1. K3MoSe4 in I-43m: r2SCAN meta-GGA density 3.456 g/cm³, average nearest-neighbour interatomic distance 2.708 Å, length of lattice vector a 7.981 Å, first-shell ⟨d⟩ at the Se site 2.377 Å
2. C10H24N2NiO6 in C2, at 4 GPa: r²SCAN+SOC largest local magnetic moment (spin contribution) 1.656 μB, highest atom-resolved orbital moment mL in absolute value 0.075 μB
3. Ag2ZnGeSe2Te2 in P1: PET-MAD-S 1.6 (machine-learned potential) (remark: without LO-TO splitting) maximum zone-center phonon frequency (no LO-TO splitting) 267 cm^-1
4. FeNi2Pd2Cu3 in P4mm: PET-OMat-S (machine-learned potential) (remark: without LO-TO splitting) maximum zone-center phonon frequency (no LO-TO splitting) 255 cm^-1
5. Sr2CrO3H in Immm: r²SCAN+rVV10 (remark: not the ground state) DOS near EF (about ±0.2 eV) 0.117 states/eV per atom, spin polarization P close to the Fermi level 100 %, largest local magnetic moment (spin contribution) 2.771 μB
6. vacancy-ordered double perovskite caesium hexachloroplatinate: DFT (PBEsol) length of lattice vector a 10.20 Å, density 4.221 g/cm³, average nearest-neighbour interatomic distance 2.609 Å, distance from platinum to the closest atom in its first coordination shell 2.323 Å, longest Pt bond length in the first coordination shell 2.323 Å; vs lab value: a = 10.19 Å (cubic, powder X-ray diffraction), density 4.197 g/cm³
7. Fr2CuBr5 in P4/mmm: mBEEF average volume per atom 41.4 A^3/atom
8. Ru2CoPt4Ag in P4/mmm: DFT (PBEsol) average volume per atom 14.3 A^3/atom
9. CsLi3Ta4S12 in Im-3: DFT (PBEsol) enthalpy of formation -1.01 eV/atom
10. ZrTaNbMoS8 in Pmm2: TM calculated band gap 0.00 eV
11. Pb2MnZnO2SeS in P3m1: MACE-MPA-0 (machine-learned potential) average volume per atom 21.5 A^3/atom
12. MnTiVTe4 in Cm: PET-OMat-S (machine-learned potential) (remark: not the ground state) average volume per atom 24.6 A^3/atom
13. Pt5NiZn4 in P4/mmm: vdW-DF-cx total magnetic moment per atom 0.08 Bohr magnetons per atom
14. Mg4Ir8Al3Si in Pm-3m: DFT (PBEsol) (remark: doubtful) DOS near EF (about ±0.4 eV) 0.264 states/eV per atom
15. LiZrRhSn in F-43m: HSE06 hybrid DFT lowest Γ-point phonon frequency excluding acoustic modes (imaginary reported as negative) 173.8 cm^-1
16. cubic perovskite rubidium tantalate, on the lattice of KTaO3: r²SCAN0 calculated Eg (direct) 4.989 eV
17. PtSSe in P3m1, at 1.5 GPa: r²SCAN+D3(BJ) length of lattice vector a 3.638 Å, unit-cell parameter c 19.75 Å, density 8.981 g/cm³, average nearest-neighbour interatomic distance 2.442 Å, distance from selenium to the closest atom in its first coordination shell 2.481 Å, longest Se bond length in the first coordination shell 2.489 Å
18. Ba2Ca2As2O in I4/mmm: DFT (PBEsol) electron effective mass 0.14 m_e
19. BaMn2Ge2 in I4/mmm, +2% biaxial strain in the (001) plane: DFT (PBEsol) average volume per atom 20.4 A^3/atom
20. Sr3V2O8 in R-3m: DFT (PBEsol) average volume per atom 13.9 A^3/atom; vs lab value: volume 14.10 Å³/atom (diffraction)
21. HgSb2SeSCl2 in Cm, -2% biaxial strain in the (100) plane: r2SCAN meta-GGA strain energy per atom 2.513 meV per atom, average of the two in-plane principal stresses (tension taken as positive) -0.642 GPa
22. trilithium nitride in Cmcm: HSE06 hybrid DFT enthalpy of formation -0.40 eV/atom; vs lab value: Li3N (P6/mmm): formation enthalpy -164.6 kJ/mol (298 K)
23. La2Pd3CuIn4 in P-4m2: PET-OMAD-S (machine-learned potential) enthalpy of formation -0.54 eV/atom
24. Ti2WAl2 in C2/m, +1.2% biaxial strain in the (001) plane: EAM (force field) (remark: doubtful: it relaxed to a cell whose proportions differ from the given one's by over 8%) average volume per atom 18.0 A^3/atom
25. Eu3ScPt4 in P4/mmm: r2SCAN meta-GGA vt (polycrystal) 1.603 km s⁻¹, Debye temperature from elastic constants 192.9 K
26. Au7Pb in Fm-3m: WC (remark: doubtful) DOS near EF (about ±0.2 eV) 0.334 states/eV per atom, G_VRH 25.66 GPa, E_Hill 73.09 GPa, vt (polycrystal) 1.191 km s⁻¹, Debye temperature from elastic constants 153.1 K
27. Y4C3 in R-3m, at 4 GPa: DFT (PBEsol) calculated band gap 0.00 eV
28. W2Mo2SeTe7 in Cm, +1% biaxial strain in the (100) plane: r²SCAN+rVV10 length of lattice vector a 28.79 Å, length of lattice vector b 3.549 Å, unit-cell parameter c 6.150 Å, density 8.287 g/cm³, average nearest-neighbour interatomic distance 2.686 Å, distance from tungsten to the closest atom in its first coordination shell 2.567 Å
29. KBe4As3 in P4/mmm: PET-OMAD-S (machine-learned potential) (remark: without LO-TO splitting) maximum zone-center phonon frequency (no LO-TO splitting) 546 cm^-1
30. Cu10AlIn in P-62m, +2% biaxial strain in the (0001) plane, other dimensions held: r2SCAN meta-GGA DOS near EF (about ±0.4 eV) 0.280 states/eV per atom, strain energy per atom 9.428 meV per atom, average of the two in-plane principal stresses (tension taken as positive) 6.210 GPa
31. La2NiAs in Pnma: BEEF-vdW DOS near EF (about ±0.4 eV) 0.839 states/eV per atom
32. BeCd2Se2Te in P3m1: DFT (PBEsol) lowest Γ-point phonon frequency excluding acoustic modes (imaginary reported as negative) 32.68 cm^-1